Q: What does r2SCAN give for the (010) surface of Ti5Si4 in Pnma?
A: The surface energy σ is 1.91 J/m^2.

Q: What does r2SCAN give for a silver interstitial in lanthanum scandium oxide La₂Sc₂O₅ in Imma?
A: The volume occupied by a single inserted Ag atom is 32.2 Å3 and the net spin moment change of the simulation cell after inserting one silver atom is 1 μ_B.

Task: estimate the r2SCAN+rVV10 result for the neodymium thallium telluride Nd₅Tl₂Te₂ in Cmce.
Answer: mass per unit volume 8.25 g/cm³, energy above the lowest-energy combination of other phases 5 meV per atom and DOS at the Fermi level 0.61 per eV per atom

Task: estimate the r2SCAN result for the (001) surface of BaGd2Si3O10 in P21/m.
Answer: H₂O adsorption energy at a metal or metalloid cation site -1.25 eV, NH₃ adsorption energy at a metal or metalloid cation site -1.14 eV and adsorption energy difference (H₂O minus NH₃) at a metal or metalloid cation site -0.11 eV

Q: What does r2SCAN give for InSiTe₃ in P-31m?
A: The optical dielectric constant calculated with r2SCAN is 11.00.

Q: What does r2SCAN+U give for the magnesium manganese oxide Mg₂Mn₃O₈ in P6₃mc?
A: The shear modulus μ is 74 GPa and the Young's modulus is 192 GPa.

Task: estimate the r2SCAN result for the (11-1) surface of Bi15ScO24 in P1.
Answer: surface energy σ 0.22 J/m^2

Q: What does r2SCAN give for Ba3SiO5 in I4/mcm (remark: or more)?
A: The effective hole mass m_h* along the direction of largest mass is 50 m_0.

Q: What does HSE06 give for Ag2HgGeS4 in Pc?
A: The theoretical E_gap is 1.56 eV.

Task: estimate the r2SCAN result for a helium interstitial in Ti₂CSb in P6₃/mmc.
Answer: binding energy of a single interstitial He atom -3.55 eV, volume occupied by a single inserted He atom 9.4 Å3 and net spin moment change of the simulation cell after inserting one helium atom 0.00 μ_B

Task: estimate the r2SCAN result for a zinc interstitial in zirconium aluminum carbide Zr₅Al₃C in P6₃/mcm.
Answer: binding energy of a single interstitial Zn atom -1.24 eV, insertion voltage V_ins (one Zn atom added) -0.62 V, volume occupied by a single inserted Zn atom 16.1 Å3 and net spin moment change of the simulation cell after inserting one zinc atom 0.00 μ_B

Task: estimate the r2SCAN result for LuIrGe in Pnma.
Answer: mass per unit volume 13.70 g/cm³, energy above the lowest-energy combination of other phases -45 meV per atom, cohesive energy per atom 6.13 eV/atom and DOS at the Fermi level 0.28 per eV per atom

Q: What does the study of adsorption in HSE06 (starting from r2SCAN's structures) give for a (110) slab of W-Mo compound W₄Mo₅ in I4/mmm?
A: The DFT-HSE06 adsorption energy of atomic nitrogen is -2.23 eV, the DFT-HSE06 adsorption energy of atomic oxygen is -1.68 eV and the nitrogen adsorption energy minus oxygen adsorption energy with the HSE06 hybrid functional is -0.546 eV.

Task: estimate the r2SCAN result for the (011) surface of RhSi in Pnma.
Answer: surface energy σ 1.58 J/m^2

Task: estimate the r2SCAN+rVV10 result for the lithium magnesium silicide Li₂Mg₃Si₂ in R-3m.
Answer: mass per unit volume 1.92 g/cm³, energy above the lowest-energy combination of other phases 39 meV per atom, cohesive energy per atom 2.82 eV/atom and DOS at the Fermi level 0.12 per eV per atom

Task: estimate the r2SCAN result for PuPt in Cmcm (remark: the magnetic order is undecided).
Answer: site magnetic moment (max.) 4.89 μ_B, μ_0M 0.00 T, abs(P(E_F)) 0.00 % and energetic preference for ferromagnetism over the lowest-lying alternative ordering -4 meV per magnetic atom
In experiments on PuPt (Cmcm), the saturation moment per atom is 0.11 μB (magnetisation).